Measurements on CdSe2O5 (C2/c) find a volume of 14.89 Å³/atom (298 K, diffraction). At the DFT-HSE06 level, CdSe2O5 (C2/c) shows a volume of 15.7 Å3/atom.